Simulation summary

Crystal  Symmetry  Theory  Result  observed
cubic NbRe  Pm3̄m, No. 221  PBE  formation energy -0.28 eV/atom  -
cubic Sc₃HgN  Pm3̄m, No. 221  PBE  formation energy -1.09 eV/atom  -
orthorhombic CaY₂ThTe₆  Fdd2, No. 43  HSE06  calculated least direct gap 1.48 eV  -
monoclinic K₂MnPdBr₆  P2₁/c, No. 14  r2SCAN+U+rVV10  density 4.25 g/cm³; energy above competing phases 34 meV/atom  -
cubic HgI₂ (mercury diiodide)  Pa3̄, No. 205  vdW-DF3-opt2  magnetic moment 0.00 μB/atom  -
orthorhombic MnRh₂TeSe₃  Imm2, No. 44  r2SCAN+rVV10  volume 21.6 Å³/atom  -
orthorhombic Zn₂BeO₃  Cmc2₁, No. 36  PBE  formation energy -1.83 eV/atom  -
rhombohedral ordered Cs₀.₅Li₀.₅LuSe₂  R3̄m, No. 166  an optimally tuned hybrid with spin-orbit coupling  calculated band gap 2.92 eV  -
rhombohedral Ac₂SeF₄  R3̄m, No. 166  DD-r2SCANH with spin-orbit coupling  excess of the least direct gap over the band gap by DD-r2SCANH 0.00 eV  -
monoclinic Ag₂TeI₆  Cc, No. 9  HSE06  calculated band gap 1.98 eV  -
tetragonal KRaTeF  P4/nmm, No. 129  HSE06  calculated band gap 2.84 eV  -
rhombohedral Fe₃AlO₆  R3, No. 146  r2SCAN  density 5.01 g/cm³; energy above competing phases 37 meV/atom; cohesive energy 5.52 eV/atom  -
cubic GdHfOs₄  F4̄3m, No. 216  r2SCAN  bulk modulus 244 GPa  -
CoSn-type iron monostannide  -  r2SCAN  bulk modulus 95 GPa  -
orthorhombic CoO₂ (cobalt(IV) oxide)  Pbcn, No. 60  r2SCAN+rVV10  volume 8.3 Å³/atom  CoO2 (Cm): volume 10.12 Å³/atom (diffraction)
half-Heusler titanium cobalt antimonide  -  r2SCAN  calculated least direct gap 1.93 eV  -